Computed values

## GeSiO₄ (space group Cmmm, orthorhombic)
vdW-DF2 results
remark: doubtful: it includes the strain energy of another functional's geometry
formation enthalpy: -1.94 eV/atom

## K₆F₄BrCl (space group C2/m, monoclinic)
r²SCAN+D3(BJ) results
formation enthalpy: -2.69 eV/atom

## wurtzite CdO (space group P63mc)
RPA@r²SCAN results
formation enthalpy: -1.18 eV/atom
lab value: CdO (Fm-3m): formation enthalpy -258.4 kJ/mol (298 K, Kubaschewski thermochemical tables)

## CaThI2Br4 (space group C2)
PET-MAD-S 1.6+D3(BJ) (machine-learned potential) results
formation enthalpy: -2.14 eV/atom

## Al₅P₃Sb₂ (space group R3m, rhombohedral)
revTPSS results
remark: doubtful: it includes the strain energy of another functional's geometry
formation enthalpy: -0.31 eV/atom

## NaZn4As3 (space group R-3m)
r2SCAN results
formation enthalpy: -0.36 eV/atom

## SnSi2Ge (space group Cm)
PET-OMat-S (machine-learned potential) results
formation enthalpy: 0.10 eV/atom

## TiHf₃S₈ (space group C2/m, monoclinic)
r2SCAN results
formation enthalpy: -1.64 eV/atom

## lanthanum fluoroselenide (space group P6̄m2, hexagonal)
r2SCAN results
formation enthalpy: -3.36 eV/atom

## PtRh₂Sc₃ (space group P4/mmm, tetragonal)
rev-vdW-DF2 results
formation enthalpy: -1.09 eV/atom

## BaCaAg2Sn2 (space group Imm2)
LDA results
remark: doubtful: it includes the strain energy of another functional's geometry
formation enthalpy: -0.54 eV/atom

## SnAlSc (space group I4/mmm, tetragonal)
PET-OMat-S (machine-learned potential) results
formation enthalpy: -0.44 eV/atom

## BaAlGaSn2 (space group I-4m2)
r2SCAN results
formation enthalpy: -0.35 eV/atom

## AlIn₃P₃As (space group R3m, rhombohedral)
SOGGA results
formation enthalpy: -0.21 eV/atom

## Ga₃Ti₄ (space group P6/mmm, hexagonal)
rMS-RPBEl results
formation enthalpy: -0.48 eV/atom

## Na₂CsRbSeS (space group Imm2, orthorhombic)
MACE-MPA-0 (machine-learned potential) results
formation enthalpy: -1.08 eV/atom